DFT results

CaSbS2Br (Pnma) by r2SCAN+rVV10 => cell volume per atom 25.2 Å3/atom
indium monoiodide (Pm-3m, cubic), non-spin-polarized by r2SCAN+rVV10 => cell volume per atom 36.0 Å3/atom; vs expt.: InI (Cmcm): volume = 37.20 Å³/atom (diffraction)